Calculated properties

gamma-gallium selenide in R3m / rev-vdW-DF2 / volume: 24.9 Å³ per atom; vs expt.: GaSe (P63/mmc): volume 24.13 Å³/atom (diffraction)
RuCoNiAl3 in P4mm, +2% biaxial strain in the (110) plane / MACE-MPA-0 (machine-learned potential) / volume: 12.8 Å³ per atom
Cu2In in Fd-3m / MS-PBEl / volume: 14.6 Å³ per atom
Al2S3 (aluminum sulfide) in C2/m, -3% biaxial strain in the (001) plane / HSE06+D3(BJ) / volume: 20.6 Å³ per atom
Ba2NiCu in Amm2 / DFT (LDA) / volume: 26.0 Å³ per atom
Sc2In2AlN5 in R3m / PET-OMAD-S (machine-learned potential) / volume: 11.1 Å³ per atom
LiBaGaSb2 in I-4m2 / MACE-MPA-0 (machine-learned potential) / volume: 28.6 Å³ per atom
SiGeC2 in Ama2 / DFT-HSE06 / volume: 14.1 Å³ per atom
BaSr3Zn2 in P4mm, -1% uniaxial strain along [001] / r2SCAN+SOC / volume: 38.6 Å³ per atom
AgPbBr3 in Pm, -1.2% biaxial strain in the (001) plane / DFT-r2SCAN (remark: doubtful: two programs disagree under PBEsol) / volume: 36.6 Å³ per atom
Ta5Co in C2/m / HISS / volume: 16.7 Å³ per atom
Ag2TlGaO4 in P-3m1 / MACE-MPA-0 (machine-learned potential) / volume: 14.8 Å³ per atom
titanium dioxide-B, +1% uniaxial strain along [010] / PET-MAD-S 1.6 (machine-learned potential) / volume: 11.9 Å³ per atom; vs expt.: unstrained TiO2 (P42/mnm): volume 10.41 Å³/atom (diffraction)
HfNbMo2N4 in P2/m / PET-MAD-S 1.6 (machine-learned potential) / volume: 10.7 Å³ per atom
Ba2Ni2Pt in P-3m1 / PET-OMat-S (machine-learned potential) / volume: 30.5 Å³ per atom
TiV2Ru in Immm / DFT-PBEsol / volume: 13.6 Å³ per atom